Computed values

With GGA-PBEsol, we obtain for ZrTiS$_{4}$ (Imma, #74) an atomic volume of 21 A^3/atom.
With vdW-DF-cx, we obtain for PbSnO3 (R-3) (on the lattice of CdSnO3) a calculated lowest direct band-gap energy E$_{dir}$ of 2.265 eV. As measured, unstrained PbSnO3 (Fd-3m) has a band gap of 2.8 eV (powder, UV-vis diffuse reflectance).
Calculations on Y$_{2}$NiSi (Amm2, #38) (cell parameters taken from Y$_{2}$IrSi) with r2SCAN meta-GGA yield a density of states within about 0.2 eV of the Fermi energy of 0.931 states/eV per atom and an average v$_{F}$ of 2.254 10⁵ m/s.
Calculations on LaPd$_{2}$Au (R$\bar{3}$m, #166) with BEEF-vdW yield a density of states within about 0.2 eV of the Fermi energy of 0.420 states/eV per atom and an average v$_{F}$ of 6.055 10⁵ m/s.
Calculations on RhO2 (R-3m) with r²SCAN+D3(BJ) yield a unit-cell parameter a of 3.047 Å, a unit-cell parameter c of 12.81 Å, a density of 6.526 g/cc, a mean nearest-neighbor separation of 1.987 Å and an avg. distance from Rh to its 6 NNs of 1.987 Å. When RhO2 (tetragonal, P42/mnm) is measured, the density is 7.2 g/cm³ (298 K).
With GGA-PBEsol, we obtain for LiBaN (P4$_{2}$/mmc, #131) a ΔE$_{f}$ of -0.5 eV per atom.
With GGA-PBEsol, we obtain for BaCO$_{3}$ (R3m, #160) an atomic volume of 15 A^3/atom. Experiment gives BaCO3 (Pnma) a volume of 15.23 Å³/atom (298 K, diffraction).
With DD-RSH-CAM+SOC, we obtain for Pb4SnS4Se (R3m) (remark: doubtful: the gap is so narrow that the bands may be crossed or inverted) a calculated lowest direct band-gap energy E$_{dir}$ of 0.112 eV.
With GGA-PBEsol, we obtain for GaAl$_{6}$P$_{4}$As$_{3}$ (R3m, #160) (ε$_{biax}$ = -2% in the (11$\bar{2}$0) plane) (remark: without LO-TO splitting) a highest Γ-point phonon frequency of 475 1/cm.
Calculations on KGeO2H (Cmcm) with HSE06 hybrid DFT yield a calculated bandgap energy of 5.0 eV.
With HSE06 hybrid DFT, we obtain for InGe2 (C2/m) an atomic volume of 21 A^3/atom.
With DFT-LDA, we obtain for Mn$_{3}$HgTe$_{4}$ (R3m, #160) (remark: not the ground state; doubtful: it includes the strain energy of another functional's geometry) a ΔE$_{f}$ of 0.4 eV per atom.
With PET-OMat-S (machine-learned potential), we obtain for In3GaPSb3 (R3m) (at 1 GPa) a minimum optical phonon frequency ω$_{min}$ at the Γ point (imaginary modes negative) of 23.92 1/cm.
With HSE06 hybrid DFT, we obtain for YAsO$_{3}$ (R3m, #160) (cell parameters taken from InAsO$_{3}$) a calculated lowest direct band-gap energy E$_{dir}$ of 5.835 eV.
Calculations on MgTi$_{3}$C (Pm$\bar{3}$m, #221) with BLYP (remark: doubtful: it includes the strain energy of another functional's geometry) yield a ΔE$_{f}$ of -0.4 eV per atom.
With BEEF-vdW, we obtain for Mo$_{2}$Ru$_{4}$AgAl (R$\bar{3}$m, #166) a density of states within about 0.2 eV of the Fermi energy of 0.373 states/eV per atom.
With optB88-vdW, we obtain for TeSe$_{2}$ (C2/m, #12) (uniaxial [001] strain of -1%) a minimum optical phonon frequency ω$_{min}$ at the Γ point (imaginary modes negative) of -69.69 1/cm.
With PET-MAD-S 1.6 (machine-learned potential), we obtain for Ca$_{2}$ZnNSb (P4/mmm, #123) a Hill-averaged shear modulus G$_{H}$ of 50.24 GPa, a VRH-averaged elastic modulus E of 120.4 GPa, a c$_{11}$ of 124.5 GPa, a c$_{12}$ of 19.99 GPa, a c$_{13}$ of 47.23 GPa and a c$_{33}$ of 123.4 GPa.
Calculations on GaAl$_{4}$N$_{2}$P$_{3}$ (I$\bar{4}$m2, #119) (ε$_{biax}$ = -2.4% in the (001) plane) with GGA-PBEsol yield an atomic volume of 15 A^3/atom.
With AM05, we obtain for HfMoGe (Pnma, #62) (ε$_{biax}$ = +3% in the (100) plane) a density of states within about 0.4 eV of the Fermi energy of 0.507 states/eV per atom.
Calculations on VZrCN (P4/nmm) with HSE06 hybrid DFT (remark: doubtful: it includes the strain energy of another functional's geometry) yield a ΔE$_{f}$ of -1.1 eV per atom.
With r2SCAN meta-GGA, we obtain for Cd$_{5}$MgSe$_{4}$Te$_{2}$ (P3m1, #156) a ΔE$_{f}$ of -0.8 eV per atom.
Calculations on LaPtAs (Cmcm, #63) with MS0 yield a density of states within about 0.4 eV of the Fermi energy of 0.360 states/eV per atom.
Calculations on WMoGeSi$_{3}$ (P4/mmm, #123) with GGA-PBEsol yield a density of states within about 0.4 eV of the Fermi energy of 0.140 states/eV per atom, a Hill-averaged shear modulus G$_{H}$ of 181.6 GPa, a VRH-averaged elastic modulus E of 425.0 GPa, a c$_{11}$ of 405.6 GPa, a c$_{12}$ of 125.1 GPa and a c$_{13}$ of 96.80 GPa.